ScNiAs (F4̄3m), (001) biaxial strain, ε_∥ = -1.5%, ε_⊥ = 0 | AM05 | strain energy per atom: 7.394 meV/atom | direction-averaged in-plane stress σ_ip (positive for tension): -5.093 GPa
TiMn2S6 (P-3m1) | rVV10 | volume per atom: 18.6 A^3/atom
AgCdSn (I4mm) | r²SCAN | enthalpy of formation: 0.09 eV atom⁻¹
Cd₂Ge₂PSbAs₂ (C2) | HSE06 | average electron effective mass: 0.04 m_e
MgTiNi4 (F-43m) | vdW-DF-C09 | volume per atom: 12.2 A^3/atom
Pt₂CdGa (P4/mmm) | r²SCAN | crystallographic density D_x: 14.99 g/cc | mean NN distance: 2.699 Å | unit-cell edge length a: 2.917 Å | cell length c: 7.452 Å | average distance from the Cd site to its 12 nearest neighbors: 2.935 Å
Cd₂AgAlTe₄ (I4̄2m) | LDA | average electron effective mass: 0.08 m_e
Ta₂VB₄ (Immm) | LDA | volume per atom: 9.6 A^3/atom
InGaAl₂P₄ (Cm), (001) biaxial strain, ε = -1.5% | r²SCAN | volume per atom: 21.3 A^3/atom
IrCu₂ (P3̄m1) | r²SCAN | basal-plane resistivity scaling figure of merit (ρ_0λ): 7.425 10⁻¹⁶ Ω m² | ρλ along the c-axis: 8.922 10⁻¹⁶ Ω m²
RuZn₂Al₆ (P6̄2m) | GGA-PBEsol | lowest ω_opt(Γ) (< 0 if imaginary): 77.87 1/cm
CaSnSe₂ (P4/mmm) | PET-MAD-S 1.6 (machine-learned potential) | enthalpy of formation: -1.36 eV atom⁻¹
Ca₃SnTe₄ (I4̄2m) | r²SCAN | volume per atom: 44.7 A^3/atom
Na₂InGaS₄ (I4̄) | SCAN (remark: doubtful: it includes the strain energy of another functional's geometry) | enthalpy of formation: -1.11 eV atom⁻¹
Y₃Ru₂Zn (P4/mmm) | GGA-PBEsol | lowest ω_opt(Γ) (< 0 if imaginary): 68.92 1/cm | phonon resistivity ρ_ph perpendicular to c at T = 300 K: 14.96 μΩ cm | phonon-limited electrical resistivity ρ_c at 300 K: 23.57 μΩ cm | EPC constant λ: 0.402 | electronic mean free path ℓ at 300 K: 7.938 nm
NiGa₂S₄ (C2/m), uniaxial [010] strain of -4.5%, laterally clamped | HSE06 | calculated VBM–CBM gap: 1.84 eV; vs experiment: unstrained NiGa2S4 (trigonal layered, P-3m1): optical gap 1.5 eV (single crystal, reflectance with Kramers-Kronig analysis)
KBiW2O8 (I-4) | WC | calculated VBM–CBM gap: 2.98 eV
CsSnBr₃ (I4/mcm) | HSE06 | calculated VBM–CBM gap: 1.16 eV
Li₄AuCl₃ (Pm3̄m) | EV93 | relative permittivity ε_r (electronic contribution, averaged over directions): 3.729 | direction-averaged n(0): 1.931 | n_e − n_o: 0.000
AcLuTe₃ (Cmcm) | HISS | calculated E_g (direct): 1.567 eV | directionally averaged hole effective mass (harmonic mean): 0.345 m_e | shear modulus (VRH average): 26.16 GPa | E_Hill: 67.18 GPa | Voigt-Reuss-Hill Poisson ratio ν_VRH: 0.284 | polycrystalline longitudinal sound velocity: 3.383 km/s
InAl2N3 (I-4m2), at 5 GPa | AM05 | calculated E_g (direct): 2.024 eV
V₂Pd₃ (I4/mmm) | PET-OMat-S (machine-learned potential) | enthalpy of formation: -0.23 eV atom⁻¹
CuIn₂AsTe₂ (I4̄m2) | PET-OMAD-S (machine-learned potential) | elastic constant C44: 28.17 GPa | Voigt-Reuss-Hill Poisson ratio ν_VRH: 0.323 | polycrystalline longitudinal sound velocity: 3.613 km/s | speed of sound (shear waves, polycrystal): 1.849 km/s | Θ_D (elastic): 200.1 K
Sr₂Sb₂O₂S₃ (C2/m), (001) biaxial strain, ε = -2.4% | r²SCAN | strain energy per atom: 9.571 meV/atom | direction-averaged in-plane stress σ_ip (positive for tension): -3.025 GPa